DFT results

Formula	Space group	System	experiment	Functional	Remark	Result
monoclinic lanthanum tantalate	P2/c	(010) slab, 5.7 Å thin film	-	r²SCAN	-	γ_surf 0.66 J/m2
Si3Ge3N8	R-3m	-	-	PET-MAD-S 1.6 (machine-learned potential)	-	enthalpy of formation -0.55 eV atom⁻¹
orthorhombic palladium monosilicide	Pmmn	(001) slab, 5.0 Å thin film	-	r2SCAN+rVV10	-	WF 4.49 eV
tetragonal ordered Mg0.75Zn0.25O	P4/mmm	(110) slab, 6.3 Å thin film	-	r²SCAN	doubtful: it includes the strain energy of another functional's geometry	γ_surf 1.03 J/m2
roquesite (copper indium sulfide)	-	(110) slab, 9.9 Å thin film	-	LDA	doubtful: it includes the strain energy of another functional's geometry	γ_surf 0.59 J/m2
rhombohedral zinc silicon phosphide	R3m	germanium incorporated on the phosphorus sublattice (next to 1 Si and 3 Zn), 1 out of 14	-	PBEsol	-	substitution energy 1.73 eV
Mg5Ge	R32	(10-10) surface, 9.4 Å film	-	PBE	-	WF 3.54 eV
trigonal Bi2Sb4Te5Se	P3m1	-	-	LDA	-	enthalpy of formation -0.14 eV atom⁻¹
trigonal copper indium oxide	P3m1	(11-20) slab, 3.5 Å thin film	-	PBE	-	calculated energy gap 0.82 eV
rhombohedral InGaMgO4	R3m	(11-20) slab, 8.4 Å thin film	-	PBE	-	calculated energy gap 1.83 eV
cubic Al2Ti	Fm-3m	-	Al2Ti (Cmmm): volume = 16.09 Å³/atom (diffraction)	PBEsol	-	average volume per atom 19.4 Å³/atom
hexagonal ordered Ta0.5Nb0.5N	P-6	neutral tantalum vacancy (3-fold site), 36 atoms per supercell	-	rev-vdW-DF2	-	average DOS within approximately ±0.4 eV of the Fermi level 0.215 states/eV per atom